With revPBE, we obtain for zirconium nitride fluoride in P4/nmm a relative energy E_rel (reference: F4̄3m ordering) of -190.0 meV per atom.

Calculations on Ga1 In3 N8 Sc4 in Pm with MACE-MPA-0 (machine-learned potential) (remark: without LO-TO splitting) yield a highest phonon wavenumber at q = 0 (without LO–TO splitting) of 573 cm⁻¹.

With DFT-PBEsol, we obtain for a sheet of Bi1 Sb1 Se3 (under an in-plane biaxial strain of -1%) an E_strained − E_unstrained of 1.827 meV per atom and an average in-plane stress σ2D (+ tensile, − compressive) of -0.933 N/m.

Calculations on fluorite-type lanthanum dihydride in Fm3̄m with DFT-r2SCAN (remark: without LO-TO splitting) yield a highest phonon wavenumber at q = 0 (without LO–TO splitting) of 963 cm⁻¹.

Calculations on CuAgCr2Ti2S8 in Imm2 (+3% uniaxial strain along [100], other dimensions held) with DFT-r2SCAN yield a mean nearest-neighbour distance of 2.379 Å, a shortest center-to-vertex distance in the Ag coordination polyhedron of 2.440 Å and a maximum distance from Ag to its first-shell neighbors of 2.449 Å.

Calculations on Ba1 Bi1 Fe1 Se6 Sr1 in F4̄3m with DFT-PBE yield a mean atomic volume of 29 Å3/atom.

Calculations on rocksalt sodium hydride (-1.2% [001] uniaxial strain) with DFT-PBEsol yield an E_strained − E_unstrained of 0.304 meV per atom and an applied uniaxial stress (σ > 0 for tension) of -0.539 GPa.

Calculations on Ba2 Hf1 O6 Pb1 in P4/mmm with DFT-PBE yield a ΔEf of -2.5 eV/atom.

Calculations on C1 O4 Si1 in C222₁ with B3LYP yield a theoretical VBM–CBM gap of 8.7 eV.

Calculations on Ge2SSe3 in C2 (-0.8% uniaxial strain along [001]) with DFT-PBE yield a maximum distance from Ge to its first-shell neighbors of 2.400 Å and a mean lateral strain ε_lat of 0.126 %.

With MACE-MPA-0 (machine-learned potential), we obtain for O6 Si2 Ti1 in C2 a mean atomic volume of 15 Å3/atom.

With PBE+U, we obtain for Hf2 La1 Na1 O6 in P4/mmm a mean atomic volume of 14 Å3/atom.

With DFT-PBE, we obtain for zirconium titanate in P2₁2₁2 (under biaxial strain of -1% in the (010) plane) (remark: without LO-TO splitting) a highest phonon wavenumber at q = 0 (without LO–TO splitting) of 772 cm⁻¹. In the lab, unstrained ZrTiO4 (zirconium titanate, Zr/Ti disordered, Pbcn) shows a highest zone-centre phonon of 790 cm⁻¹ (powder, Raman spectroscopy).

With DFT-PBE, we obtain for Mg1 O8 Zn7 in R3m (under biaxial strain of -1% in the (101̄0) plane) a reciprocal of the direction-averaged inverse hole effective mass of 0.515 m₀, an E_strained − E_unstrained of 1.538 meV per atom and an average of the two in-plane principal stresses (tension taken as positive) of -1.833 GPa.

Calculations on Ge1 Ir4 Si3 in Pm with DFT-r2SCAN (remark: doubtful: it includes the strain energy of another functional's geometry) yield a ΔEf of -0.6 eV/atom.

Calculations on Pt1 Rb2 S2 in Immm (-3.6% [100] uniaxial strain) with DFT-PBE yield an εs of 9.